Simulation summary

1. MnCoCd2 (P4/mmm): rVV10 V/N 17 Å3/atom
2. Y3Au2Pd3 (P-62m): DFT-PBEsol density of states within about 0.2 eV of the Fermi energy 0.425 states/eV per atom
3. Mg2NF (Fd-3m): vdW-DF-cx theoretical band gap 0.9 eV
4. MgCdS2 (P4/mmm), at 3 GPa: DFT-r2SCAN V/N 19 Å3/atom
5. V2AgO6 (P-1), at 6 GPa: DFT-PBEsol V/N 11 Å3/atom
6. Hf8NiAu3 (P4/mmm): PET-OMat-S (machine-learned potential) (remark: without LO-TO splitting) highest-frequency Γ mode without LO–TO splitting 157 cm⁻¹
7. LiBi4Sb3O14 (C2/c): DFT-PBEsol (remark: doubtful) hole conductivity effective mass (directional harmonic mean) 3.903 m₀
8. C5H10N2O7P2 (P-1), at 6 GPa: r²SCAN+D4 m_e* 3.52 m₀
9. Fe3Pd3Pt2Ni2 (Pm): DFT-PBEsol V/N 13 Å3/atom
10. Ag2MgZrSeS3 (Pm): PET-MAD-S 1.6 (machine-learned potential) lowest q = 0 optical phonon frequency ν_opt (minus sign if imaginary) 17.15 cm⁻¹
11. TiMo2S8 (P-3m1): rev-vdW-DF2 (remark: doubtful: the gap is so narrow that the bands may be inverted) hole conductivity effective mass (directional harmonic mean) 0.651 m₀
12. KScIn2Br6 (R3), at 1.5 GPa: evGW@r²SCAN theoretical band gap 5.5 eV
13. Sb2Ga3As5 (Imm2): DFT-PBEsol heat of formation -0.1 eV per atom
14. Ba3SrMg4 (P4/mmm): r²SCAN+D3(BJ) (remark: doubtful: it includes the strain energy of another functional's geometry) heat of formation 0.0 eV per atom
15. Rh5PtNi4 (P3m1), under uniaxial strain of -2.4% in the [0001] direction: DFT-r2SCAN density of states within about 0.2 eV of the Fermi energy 1.323 states/eV per atom, degree of spin polarisation around E_F -14.64 %, largest atomic spin magnetic moment 0.959 Bohr magnetons
16. CaAu2Se4 (I41/a), at 1 GPa: DFT-PBEsol 50th-percentile optical transition energy 2.338 eV
17. PSe2 (C2): DFT (LDA) m_e* 1.19 m₀
18. NaBrF6 (R-3m): PBEsol+D3(BJ) (remark: doubtful) hole conductivity effective mass (directional harmonic mean) 3.680 m₀
19. rhombohedral CrCl3: rev-vdW-DF2 total magnetic moment per atom 0.8 μ_B/atom [measured: saturation moment per atom = 0.72 μB (in a saturating field, magnetometry)]
20. InAl5PAs5 (Pmm2): r²SCAN+rVV10 (remark: doubtful: it includes the strain energy of another functional's geometry) heat of formation -0.6 eV per atom
21. HfTaO4 (P4/nmm): WC (remark: doubtful: it includes the strain energy of another functional's geometry) heat of formation -3.1 eV per atom
22. ZrNbSi2As2 (P4mm): DFT-r2SCAN stiffness matrix element C33 295.6 GPa, stiffness matrix element C44 73.18 GPa, VRH Poisson's ratio 0.232, longitudinal sound velocity v_l (polycrystalline) 6.517 km s⁻¹, transverse acoustic velocity v_T in polycrystalline form 3.853 km s⁻¹, Debye temperature derived from elastic moduli 493.2 K
23. SrLa2Ag3Au3 (P-62m): WC theoretical band gap 0.0 eV
24. SbNS2Cl6 (Immm), at 6 GPa: HSE06+D3 cell length a 6.622 Å, b 7.479 Å, length of lattice vector c 8.485 Å, mass density 3.261 g/cc, mean nearest-neighbour (NN) spacing 2.081 Å, minimum first-shell coordination distance d_min of Sb 2.323 Å [measured: SbNS2Cl6 (Immm): a = 7.07, b = 7.976, c = 9.299 Å (diffraction, on the paper's own axes)]
25. Sr3HfTiMnO9 (P3m1), constrained to the Ba3HfTiMnO9 lattice: mBJ hole conductivity effective mass (directional harmonic mean) 1.524 m₀, largest atomic spin magnetic moment 2.537 Bohr magnetons
26. InS (Pnnm), uniaxial strain ∥ [001]: +1.5%, transverse dimensions constant: DFT-r2SCAN hole conductivity effective mass (directional harmonic mean) 0.595 m₀, total energy per atom referenced to zero strain 1.220 meV/atom, applied uniaxial stress (σ > 0 for tension) 1.110 GPa
27. Ti2W5 (Fmmm): EAM (force field) bulk modulus 223 GPa
28. NiCu7 (I4/mmm): SG4 density of states within about 0.2 eV of the Fermi energy 0.388 states/eV per atom, Voigt–Reuss–Hill shear modulus 64.35 GPa, Young's modulus E in the Hill approximation 171.7 GPa, stiffness matrix element C11 218.4 GPa, stiffness matrix element C12 145.0 GPa, stiffness matrix element C13 153.6 GPa
29. AlTaNi2 (P4/mmm): MS2 (remark: doubtful) average Fermi velocity 4.501 10⁵ m/s
30. BaCu2GeS4 (I-42m): DFT-r2SCAN V/N 21 Å3/atom [measured: BaCu2GeS4 (P31): volume = 21.65 Å³/atom (diffraction)]
31. Mn7S2Te5 (R3m), constrained to the Zn7S2Te5 lattice: PBEsol+DMFT max. long-lived d moment (PM state) 4.775 Bohr magnetons, largest instantaneous d-electron local moment 4.799 Bohr magnetons
32. Hf4TiSe5Te5 (P3m1): rev-vdW-DF2 density of states within about 0.4 eV of the Fermi energy 0.331 states/eV per atom